crystal; symmetry; case; theory; volume per atom [A^3/atom]; expt.
2H-TaTe2; P63/mmc; -; rVV10; 28.6; TaTe2 (C2/m): volume 26.32 Å³/atom (diffraction)
La2Y3LuO9; P3m1; under biaxial strain of +0.8% in the (10-10) plane; PBEsol; 14.1; -
Ca2Lu2O5; P4/mmm; -; SOGGA; 15.0; -
C18H8N4O2; C2/m; -1% uniaxial strain along [100]; SevenNet-0+D3(BJ) (machine-learned potential); 9.4; unstrained C18H8N4O2 (C2/m): volume 10.04 Å³/atom (296 K, diffraction)
Sc2SbO2; I4/mmm; -; SevenNet-l3i5 (machine-learned potential); 17.5; -
CaCuAsF; P4/nmm; -; PBEsol; 16.0; -
ordered Zr3Mo0.5W0.5N6; Cm; +0.5% strain applied along the [010] axis; PET-MAD-S 1.6 (machine-learned potential); 12.4; -
ordered Hg0.4Zn0.6Te; I-4m2; -; PBEsol; 30.6; -